Calculated properties

formula & symmetry & system & theory & remark & highest zone-center phonon [cm⁻¹] & lab value \\
\hline
TiAgZn$_6$ & P4/mmm, #123 & - & PET-MAD-S 1.6 (machine-learned potential) & without LO-TO splitting & 254 & - \\
TiNi$_5$ & Cmmm, #65 & - & MEAM (force field) & without LO-TO splitting & 342 & - \\
C$_{28}$H$_{30}$O$_2$S$_2$ & P-1, #2 & at 2 GPa & r2SCAN+D3(BJ) & without LO-TO splitting & 3219 & - \\
In$_6$PAs$_5$ & R3, #146 & - & PET-MAD-S 1.6 (machine-learned potential) & without LO-TO splitting & 298 & - \\
CaRh3Ga2 & P6/mmm & - & HSE & without LO-TO splitting & 288 & - \\
MnWP2 & P63/mmc & - & LDA & without LO-TO splitting & 427 & - \\
Cu$_2$SnSiP$_4$ & I-4, #82 & - & GGA-PBEsol & without LO-TO splitting & 450 & - \\
Mn$_4$Rh$_4$CuIr$_3$Si$_4$ & P-43m, #215 & - & MACE-MPA-0 (machine-learned potential) & without LO-TO splitting & 341 & - \\
Pb3SSe2 & P-3m1 & +0.75% biaxial strain in the (0001) plane & r²SCAN & without LO-TO splitting & 200 & - \\
MnAu$_4$CuGa$_2$ & P4/mmm, #123 & - & PET-OMat-S (machine-learned potential) & not the ground state; without LO-TO splitting & 178 & - \\
RhCuZn$_4$ & C2/m, #12 & - & PET-OMAD-S (machine-learned potential) & without LO-TO splitting & 226 & - \\
SrCoInO$_6$ & P-31c, #163 & - & PET-OMat-S (machine-learned potential) & without LO-TO splitting & 562 & - \\
Pb$_3$CdSe$_4$ & I4/mmm, #139 & - & MACE-MPA-0 (machine-learned potential) & without LO-TO splitting & 144 & - \\
Sc2SnSe & Cmcm & - & PET-MAD-S 1.6 (machine-learned potential) & without LO-TO splitting & 260 & - \\
Mg2ScHg & I4/mmm & - & PET-OMat-S (machine-learned potential) & without LO-TO splitting & 238 & - \\
NbPt2Al5 & I4/mmm & - & HSE & without LO-TO splitting & 358 & - \\
Hf$_3$In$_5$ & Pmmm, #47 & - & SevenNet-l3i5 (machine-learned potential) & without LO-TO splitting & 131 & - \\
CO2 & Pbcn & at 8 GPa & vdW-DF3-opt2 & without LO-TO splitting & 2379 & CO2 (alpha-CO2 (cubic), Pa-3): highest zone-centre phonon 2344 cm⁻¹ (film, 65 K, infrared transmission spectroscopy) \\
W$_2$RhAl$_3$ & R-3m, #166 & - & SevenNet-0 (machine-learned potential) & without LO-TO splitting & 497 & - \\
Mn$_2$Au$_4$Zn$_3$ & C2/m, #12 & - & PET-OMat-S (machine-learned potential) & without LO-TO splitting & 191 & - \\
CoAg$_2$Cu$_2$Al$_5$ & Cm, #8 & - & PET-OMat-S (machine-learned potential) & without LO-TO splitting & 360 & - \\
LiLuRhSb & F-43m, #216 & - & GGA-PBEsol & without LO-TO splitting & 353 & - \\
Nb$_2$Co$_8$NiAl & P3m1, #156 & - & SevenNet-0 (machine-learned potential) & without LO-TO splitting & 364 & - \\
In2Pb & Fm-3m & - & vdW-DF-cx & without LO-TO splitting & 93 & - \\
Hg$_3$ZnSe$_2$Te$_2$ & R3m, #160 & - & GGA-PBEsol & without LO-TO splitting & 184 & - \\
EuMg$_5$ & P6/mmm, #191 & - & SevenNet-l3i5 (machine-learned potential) & without LO-TO splitting & 266 & - \\
Zr$_2$Nb$_2$Cr$_6$CoNi & P2/m, #10 & - & MACE-MPA-0 (machine-learned potential) & without LO-TO splitting & 288 & - \\
LuGaO$_3$ & Pm-3m, #221 & - & MACE-MPA-0 (machine-learned potential) & without LO-TO splitting & 749 & - \\
Y$_2$NOCl & P3m1, #156 & - & r²SCAN & without LO-TO splitting & 558 & - \\
Mg$_2$TaN$_3$ & Cmce, #64 & - & PET-OMat-S (machine-learned potential) & without LO-TO splitting & 933 & - \\
Fe$_8$Co & I4/mmm, #139 & - & PET-OMat-S (machine-learned potential) & without LO-TO splitting & 298 & - \\
AlGa & Cmcm, #63 & on the lattice of AlSb & LDA & without LO-TO splitting & 177 & - \\